Computed values

TlSe [I4/mcm] by HSE06+D3 -> calculated energy band gap 0.32 eV; vs experiment: band gap 0.74 eV
Pb$_{2}$O(SeO$_{3}$) [C2/m, monoclinic] by DFT-HSE06 -> calculated energy band gap 3.66 eV